Formula & Symmetry & Case & measured & Method & Remark & Result \\
\hline
ZB indium phosphide & - & -2% (001) biaxial strain & - & GFN1-xTB (tight binding) & - & strain-induced change in total energy 5.289 meV per atom; avg. in-plane stress (+ = tension) -1.621 GPa \\
CoCu2Al3 & Fmm2 & at 5 GPa & - & PW91 & - & DOS within ~0.2 eV of EF 0.468 states/eV per atom \\
S1 Se1 Sn1 & - & ultrathin sheet, lattice fixed to that of WSSe & - & DFT-HSE06 & - & computed band gap Eg 0.00 eV \\
t-zirconia & - & - & - & DFT-PBEsol & doubtful & lowest ω_opt(Γ) (< 0 if imaginary) 117.4 cm^-1 \\
Ba2CoWO6 & Fm-3m & - & ordered moment 2 μB (cubic double perovskite, rock-salt ordered, powder, for Co, 2 K, neutron diffraction) & DFT-HSE06 & - & maximum atom-resolved spin moment 2.725 Bohr magnetons \\
titanium orthosilicate (TiSiO₄) & P2 & +3.6% biaxial strain parallel to (001), zero out-of-plane strain & - & DFT-PBE & doubtful & electron effective mass m* 6.96 m_0 \\
Cd1 Cu2 O4 Sn1 & P-3m1 & at 10 GPa & - & DFT-PBEsol & - & relative volume change -8.336 % \\
dolomite CaMgC₂O₆ & - & -2.4% (0001) biaxial strain & unstrained CaMgC2O6 (dolomite, R-3): refractive index 1.64 (orientation-averaged, visible, relative to air), size of the birefringence 0.179 (single crystal, at 589 nm, maximum birefringence) & DFT-PBEsol & - & lowest ω_opt(Γ) (< 0 if imaginary) 127.7 cm^-1; mean electronic dielectric constant ε∞ 2.814; n∞ (orientational average) 1.678; ne − no -0.175 \\
D022 TaAl3 & I4/mmm & - & - & DFT-r2SCAN & without LO-TO splitting & ω_max(Γ) 369 cm^-1 \\
ordered Ta₀.₅Nb₀.₅Ru₃ & P4/mmm & uniaxially strained by -1.5% along [100] & - & DFT-r2SCAN & - & c lattice constant 7.777 Å; density ρ 12.59 g cm⁻³; mean nearest-neighbor separation 2.727 Å; shortest center-to-vertex distance in the Ru coordination polyhedron 2.726 Å; maximum distance from Ru to its first-shell neighbors 2.755 Å; average strain perpendicular to the loading direction 0.588 % \\
antimony telluride (Sb₂Te₃) & - & ultrathin sheet, -0.5% in-plane biaxial strain & - & PET-MAD-S 1.6 (machine-learned potential) & without LO-TO splitting & ω_max(Γ) 181 cm^-1 \\
B20 manganese monosilicide & - & uniaxially strained by +1.6% along [111] & unstrained MnSi (P213): volume 11.82 Å³/atom (diffraction) & DFT (LDA) & - & cell volume per atom 11.0 Å³ per atom \\
molybdenum diselenide (MoSe₂) & - & ultrathin sheet & - & DFT-PBEsol & - & conduction band minimum below the vacuum level 3.79 eV \\
zirconium oxysulfide (ZrOS) & I-4m2 & - & - & DFT-PBEsol & - & computed band gap Eg 0.24 eV \\
Pb1 Se2 Zn1 & R-3m & - & - & MACE-MPA-0 (machine-learned potential) & without LO-TO splitting & ω_max(Γ) 152 cm^-1 \\
InGa2As2Sb & P3m1 & - & - & PET-OMAD-S (machine-learned potential) & - & cell volume per atom 26.4 Å³ per atom \\
InAlPAs & P-4m2 & - & - & r2SCAN+SOC & doubtful: it includes the strain energy of another functional's geometry & formation energy from the elements -0.51 eV per atom \\
Ge1 N4 Si1 Ti1 & Pm & - & - & DFT-PBEsol & - & average nearest-neighbor distance at the 4-coordinate Ti site 1.873 Å \\
rhombohedral lithium niobate & R3c & -1.5% (11-20) biaxial strain & unstrained LiNbO3 (R3c): volume 10.55 Å³/atom (diffraction) & DFT-PBEsol & - & cell volume per atom 10.3 Å³ per atom \\
B1 O3 P1 Sr3 & P6₃/mmc & - & - & optB86b-vdW & doubtful: it includes the strain energy of another functional's geometry & formation energy from the elements -2.51 eV per atom \\
pyrite-type palladium disulfide & Pa-3 & - & - & PET-MAD-S 1.6 (machine-learned potential) & doubtful: it includes the strain energy of another functional's geometry & energy difference ΔE with respect to the Pbca phase 73.50 meV per atom \\
hcp silver & - & -3% biaxial strain parallel to (0001), zero out-of-plane strain & - & DFT-PBE & doubtful & DOS within ~0.2 eV of EF 0.289 states/eV per atom; strain-induced change in total energy 24.52 meV per atom \\
MgHgZnTe3 & P3m1 & - & - & PBE+D3 & without LO-TO splitting & ω_max(Γ) 269 cm^-1 \\
Ga1 Mn3 & P2₁/m & +1% biaxial strain parallel to (010), zero out-of-plane strain & - & SevenNet-l3i5 (machine-learned potential) & doubtful & strain-induced change in total energy 2.110 meV per atom; avg. in-plane stress (+ = tension) 2.685 GPa \\
Bi1 Ge1 Sb1 Te4 & - & ultrathin sheet, ε = +3% along the shortest lattice translation, zero transverse strain & - & HSE06@PBE & doubtful & ionization energy 4.81 eV \\
Mn1 N1 P1 Sn1 & P3m1 & - & - & DFT-PBE & - & magnetic moment per atom 0.54 μB/atom \\
In1 Ni4 Si1 & P-6m2 & - & - & revTPSS & doubtful: it includes the strain energy of another functional's geometry & formation energy from the elements -0.23 eV per atom \\
KTaO3 & Pm-3m & -4.5% uniaxial strain along [111], other dimensions held & unstrained KTaO3 (cubic perovskite, Pm-3m): highest zone-centre phonon 838 cm⁻¹ (295 K, infrared reflectance) & DFT-r2SCAN & without LO-TO splitting & ω_max(Γ) 606 cm^-1 \\
NaCsClI & P4/mmm & - & - & DFT-PBEsol & doubtful & directionally averaged hole effective mass (harmonic mean) 1.035 m_0 \\
Ba1 O3 P1 & P2₁/c & - & - & DFT-PBE & - & directionally averaged hole effective mass (harmonic mean) 3.041 m_0 \\
Al2 Co1 Cu1 & P4/mmm & uniaxially strained by +0.8% along [110] & - & DFT-PBEsol & - & cell volume per atom 12.1 Å³ per atom \\
BN & P-6m2 & - & BN (F-43m): volume 5.91 Å³/atom (diffraction) & vdW-DF-cx & - & cell volume per atom 8.6 Å³ per atom \\